DFT results

* Ba2ZnUO6 (Fm-3m): r²SCAN+rVV10 B_0 128 GPa
* Ga1 Hf6 N3 (P2_1/m, #11): DFT (LDA) shear modulus 97 GPa, elastic modulus 247 GPa
* Ti5VC4 (C2/m), (100) surface: DFT (r2SCAN) (remark: on (100), O next to Ti, H to C and Ti) kinetic barrier to dissociation of surface-bound H2O with the r2SCAN meta-GGA 0.68 eV, r2SCAN transition-state energy for H2O dissociation -0.217 eV
* Heusler Ni2TiGa (Fm-3m, #225): DFT (r2SCAN) B_0 183 GPa
* Zr4TiSiSb2 (I4/mcm): DFT-PBEsol atomic volume 19.6 Å3/atom
* LaMg6Ga2 (P4/mmm), interstitial C: DFT (r2SCAN) single-atom carbon binding energy in the host -0.88 eV, relaxation volume Ω_rel of an interstitial carbon atom 2.8 Å^3, change in total magnetization of the cell upon insertion of one C atom 0.00 Bohr magnetons
* La8P4Se3 (C2/m): DFT (r2SCAN) theoretical density 5.48 g cm⁻³, decomposition energy (negative if stable) 41 meV atom⁻¹, cohesive energy 5.41 eV atom⁻¹, electronic DOS g(E_F) 0.54 per eV per atom
* Nb17 O36 Ti6 W1 (P1, #1): r²SCAN+U theoretical density 5.56 g cm⁻³, decomposition energy (negative if stable) 28 meV atom⁻¹
* Ca1 Cs2 F4 (I4/mmm, #139): DFT (r2SCAN) formation energy -3.49 eV atom⁻¹
* Sb3 Se1 Zr5 (P6_3/mcm, #193): DFT-PBEsol theoretical density 7.96 g cm⁻³, decomposition energy (negative if stable) 18 meV atom⁻¹, electronic DOS g(E_F) 0.63 per eV per atom
* O2 Si1 (C2/m, #12): hybrid DFT (HSE06) theoretical direct gap E_g^dir 7.46 eV [expt.: O2 Si1 (P42/mnm): optical gap = 8.75 eV (single crystal, 290 K, optical absorption threshold)]
* Ge1 Sb2 Se4 (R-3m, #166): hybrid DFT (HSE06) theoretical direct gap E_g^dir 0.42 eV
* Hf3 N2 Ti1 (C2/m, #12), (001) surface plane: DFT (r2SCAN) workfunction 3.81 eV
* Ag3 Ba3 Cd2 (Cmcm, #63): DFT (r2SCAN) formation energy -0.30 eV atom⁻¹
* Al2 Si1 Te1 (C2/m, #12), (001) surface plane: DFT (r2SCAN) γ_surf 0.03 J/m^2
* ZrVTc2 (Fm-3m), (110) surface: DFT (r2SCAN) workfunction 4.26 eV
* As4 Be1 Si2 Zn1 (I-4, #82): DFT (r2SCAN) atomic volume 20.2 Å3/atom
* Ge1 Ni1 V6 (Pm-3, #200): DFT (r2SCAN) maximum atomic magnetic moment μ_max 0.41 Bohr magnetons, saturation magnetic polarisation J_s 0.35 T, magnitude of the spin polarisation of the Fermi-level density of states 24 %, energy gain of the FM state over the most stable alternative spin configuration 9 meV per magnetic atom
* As3 Ge1 Si2 (Cm, #8), (001) surface plane: r²SCAN+D4 γ_surf 0.12 J/m^2
* Cu63 V1 (Fm-3m, #225): DFT (r2SCAN) maximum atomic magnetic moment μ_max 2.00 Bohr magnetons, saturation magnetic polarisation J_s 0.05 T, magnitude of the spin polarisation of the Fermi-level density of states 4 %, energy gain of the FM state over the most stable alternative spin configuration 95 meV per magnetic atom
* AlZr3N4 (Pm-3m): r²SCAN+rVV10 formation energy -1.64 eV atom⁻¹
* olivine-type LiScSiO4: DD-RSH-CAM theoretical band gap E_g 8.87 eV
* Fe3 Mn1 Zr2 (P6_3/mmc, #194), (21-30) surface plane: DFT (r2SCAN) workfunction 3.72 eV
* kesterite-type Cu2ZnGeTe4: r²SCAN+rVV10 shear modulus 27 GPa, elastic modulus 70 GPa
* As3 Pd4 Se5 (R3, #146): DFT (r2SCAN) shear modulus 34 GPa, elastic modulus 93 GPa
* C54 TiSi2, Sn in dilute solid solution: DFT (r2SCAN) enthalpy of solution of Sn substituting for Si 1.41 eV, E_sol(Sn_Si) at the solubility limit 1.41 eV, relaxation volume of Sn on the Si site 10.4 Å^3, Sn_Si–vacancy binding energy 0.74 eV
* TaCo2B4 (Immm), (110) surface, no spin: DFT (r2SCAN) workfunction 4.73 eV
* Ag2 Se3 Sn1 (Cc, #9), nitrogen interstitial (N_i): r²SCAN+rVV10, against HSE06's band edges donor depth below E_c 0.31 eV, acceptor energy level E_A measured from the top of the valence band 0.40 eV, deepest defect level measured from the nearest band edge 0.31 eV
* Hf1 N4 Sc5 (C2/m, #12): DFT (r2SCAN) atomic volume 14.0 Å3/atom
* SiC6As2H18Cl4 (P2_1/c, #14), (011) surface plane: r²SCAN+rVV10 γ_surf 0.12 J/m^2
* GdCuAl (P-62m), (21-31) surface: DFT (r2SCAN) γ_surf 1.41 J/m^2
* Ca4 O5 Sr1 (R-3m, #166): hybrid DFT (HSE06) theoretical direct gap E_g^dir 5.40 eV